Simulation summary

| Formula | Symmetry | Case | observed | Theory | Calculated band gap [eV] |
|---|---|---|---|---|---|
| zinc-blende beryllium selenide | - | - | band gap = 4.0 eV | r²SCAN | 3.12 |
| ZnN6 | P21/c, No. 14 | (100) plane strained biaxially by +0.5% | - | HSE06+D3(BJ) | 4.92 |
| 1T-tin diselenide | P-3m1, No. 164 | - | band gap = 1.2 eV (300 K, optical absorption) | HSE06+D3(BJ) | 1.32 |
| cesium hydrosulfide | P21/m, No. 11 | - | - | HSE | 4.25 |
| Se4O9 | R-3, No. 148 | - | - | PBE0 | 3.50 |
| LaEuPo2 | P4/mmm, No. 123 | - | - | HSE12 | 0.00 |
| lithium aluminate | P3m1, No. 156 | - | - | B1WC | 7.30 |
| yttrium fluorosulfide | P-6m2, No. 187 | - | - | HSE | 2.79 |